## HgZn3Se2Te2 (Pmm2), +1.5% strain applied along the [100] axis
WC results
electron effective mass: 0.04 electron masses

## In4SeS3 (P3m1)
revPBE+D3(BJ) results
hole mass (harmonic mean over directions): 0.237 m_e

## Hf2SeSH4 (P4/mmm)
rev-vdW-DF2 results
formation energy: -0.3 eV per atom

## B4Al2Sb2PN3 (Pm)
DFT (PBEsol) results
mean distance from the B site to its first shell of neighbours: 1.773 Å

## anatase titanium(IV) oxide (I41/amd), +1.6% (100) biaxial strain
LDA+U results
hole mass (harmonic mean over directions): 1.490 m_e
observed: unstrained TiO2 (anatase, I41/amd): hole mass = 0.8 m_e (298 K)

## Ta3SbN4O4 (Cm)
CHGNet 0.3.0 (machine-learned potential) results
bulk modulus: 175 GPa

## Lu6ZnInC2 (P4/mmm), shear strain of +2.25% between the [001] and [110] directions
DFT (PBEsol) results
mean distance to the nearest neighbour: 2.540 Å
shortest distance from In to its first shell of neighbours: 3.321 Å
longest distance from In to its first shell of neighbours: 3.364 Å

## MgZnNBr (R3m), P = 1.5 GPa
DFT-LDA results
volume: 14 Å³ per atom

## TbMo3Fe9 (Imm2)
DFT (PBE) results
volume: 14 Å³ per atom

## yttrium hexaboride (Pm-3m), +0.75% (111) biaxial strain
DFT (PBEsol) results
density of states within about 0.2 eV of the Fermi level: 0.121 states/eV per atom
energy relative to the unstrained cell: 0.442 meV/atom
mean in-plane stress, positive in tension: 1.244 GPa

## Au9Ag2CuIn3 (P3m1), P = 8 GPa
rev-vdW-DF2 results
volume: 19 Å³ per atom

## spinel CuCr2Se4
DFT (PBE) results
volume: 20 Å³ per atom
observed: volume = 19.72 Å³/atom (293 K, diffraction)

## Ta2VMn (P2/m), -2% (001) biaxial strain
DFT-LDA results
volume: 14 Å³ per atom

## Co3Pd (C2/m), spin-paired calculation
DFT (PBEsol) results
volume: 11 Å³ per atom

## Cu2ScGaO4 (P-31m)
HSE06 hybrid DFT results
remark: doubtful: it includes the strain energy of another functional's geometry
energy relative to the P-3m1 order: -2.020 meV/atom

## WCrO6 (P4/n)
PET-OMat-S (machine-learned potential) results
volume: 14 Å³ per atom

## AuHgPb8 (C222)
DFT (PBE) results
lattice constant a: 7.246 Å
lattice constant b: 12.33 Å
lattice constant c: 6.965 Å
density: 10.97 g/cm³
mean distance to the nearest neighbour: 3.018 Å
shortest distance from Hg to its first shell of neighbours: 3.109 Å

## YAl4N5 (I4/mmm)
HSE06 hybrid DFT results
calculated smallest direct gap: 1.815 eV

## LiDySe2 (R-3m)
DFT (PBEsol) results
magnetic moment: 1.2 μB per atom

## zirconium titanate (Cmmm), -0.8% (100) biaxial strain
PET-OMAD-S (machine-learned potential) results
volume: 11 Å³ per atom

## Zn2Cr2SiO7 (P-421m)
PBE+U results
volume: 13 Å³ per atom

## GaAlP2 (P3m1), +1% uniaxial strain along [1-100]
r2SCAN meta-GGA results
energy relative to the unstrained cell: 0.911 meV/atom
uniaxial stress, positive in tension: 1.428 GPa

## SnGe5Si2 (R3m), -0.75% (0001) biaxial strain
PET-OMAD-S (machine-learned potential) results
volume: 23 Å³ per atom

## CoGa3 (P42/mnm), -1.5% strain applied along the [001] axis
DFT-LDA results
remark: doubtful: the average over energy may be far from the value at the Fermi level itself, and can even change the other way
density of states within about 0.4 eV of the Fermi level: 0.330 states/eV per atom

## platinum
r2SCAN meta-GGA results
bulk modulus: 272 GPa
observed: bulk modulus = 278 GPa (compressibility)

## iron thiogermanate (Fd-3m)
DFT (PBEsol) results
density of states within about 0.4 eV of the Fermi level: 0.541 states/eV per atom

## lead monoselenide, 2D sheet
r2SCAN meta-GGA results
ionization energy: 4.6 eV

## BaCuP (P63/mmc), +1% axial strain along [0001] at fixed cross-section
DFT-LDA results
mean distance to the nearest neighbour: 2.675 Å
shortest distance from Ba to its first shell of neighbours: 3.304 Å
longest distance from Ba to its first shell of neighbours: 3.304 Å

## zirconium monosilicide (Cmmm)
DFT (PBE) results
volume: 18 Å³ per atom
observed: ZrSi (Cmcm): volume = 17.49 Å³/atom (diffraction)

## WMo3 (R-3m), +1.2% strain applied along the [1-100] axis
PET-MAD-S 1.6 (machine-learned potential) results
energy relative to the unstrained cell: 1.859 meV/atom
uniaxial stress, positive in tension: 3.110 GPa

## Pb2FeBiO6 (Fm-3m), P = 5 GPa
DFT (PBEsol) results
remark: not the ground state
density of states within about 0.2 eV of the Fermi level: 0.248 states/eV per atom
spin polarisation near the Fermi level: -78.39 %
largest spin moment on one atom: 2.286 μB

## lead zirconate titanate 50/50 (P4mm), -3% strain applied along the [110] axis
PBEsol0 results
calculated smallest direct gap: 4.277 eV